1. Co$_{3}$NiSi$_{8}$ in R$\bar{3}$m: MS2 density of states within about 0.4 eV of the Fermi level 0.263 states/eV per atom
2. cubic Al2LuO6Y in Fm-3m: MACE-MPA-0 (machine-learned potential) volume 10.0 Å³ per atom
3. monoclinic Ga$_{2}$S$_{3}$: PBE+D3 lowest optical phonon at the zone centre (negative if imaginary) 70.54 cm⁻¹
4. Ti$_{3}$CuAl$_{2}$ in P2/m, (001) in-plane biaxial strain of +2%, no out-of-plane cell relaxation: GGA-PBE density of states within about 0.2 eV of the Fermi level 1.024 states/eV per atom, spin polarisation near the Fermi level -7.66 %, largest spin moment on one atom 0.387 μB, energy relative to the unstrained cell 10.03 meV/atom, mean in-plane stress, positive in tension 5.064 GPa
5. calomel (HgCl): rev-vdW-DF2 volume 27.6 Å³ per atom [lab value: volume = 27.35 Å³/atom (diffraction)]
6. AsRuO$_{3}$ in R3m, (0001) plane strained biaxially by +0.8%: GGA-PBEsol density of states within about 0.2 eV of the Fermi level 0.607 states/eV per atom, energy relative to the unstrained cell 1.046 meV/atom, mean in-plane stress, positive in tension 1.629 GPa
7. SnGeBi4Se8, sheet: DFT-LDA (remark: doubtful) work function 5.52 eV
8. TiWRu$_{2}$N$_{2}$ in P4mm: revPBE density of states within about 0.2 eV of the Fermi level 0.701 states/eV per atom
9. WSTe in P$\bar{6}$m2: MACE-MPA-0 (machine-learned potential) (remark: doubtful: it includes the strain energy of another functional's geometry) energy of formation -0.35 eV per atom
10. CrSi2 in P6422, -0.75% biaxial strain in the (0001) plane: GGA-PBEsol calculated smallest direct gap 0.567 eV [lab value: unstrained CrSi2 (P6222): smallest direct gap = 0.67 eV (optical absorption)]
11. Pb$_{2}$AsTaO$_{6}$ in Pmm2: rev-vdW-DF2 calculated band gap 0.00 eV
12. CsCl-type CsH in Pm-3m: DFT-LDA calculated band gap 2.49 eV [lab value: CsH (Fm-3m): band gap = 4.4 eV (at zero pressure)]
13. Ga$_{2}$AlBN$_{4}$ in P3m1: optB88-vdW (remark: doubtful) mean electron mass 0.30 electron masses
14. TiSO$_{5}$ in Pnma, (001) plane strained biaxially by +0.8%: GGA-PBEsol longest distance from S to its first shell of neighbours 1.483 Å, strain normal to the (001) plane -0.747 %
15. Ge$_{2}$Si in P3m1: GGA-PBEsol mean electron mass 0.27 electron masses
16. Ti$_{2}$HgO$_{2}$ in P4mm: GGA-PBE (remark: doubtful) lattice constant c 5.875 Å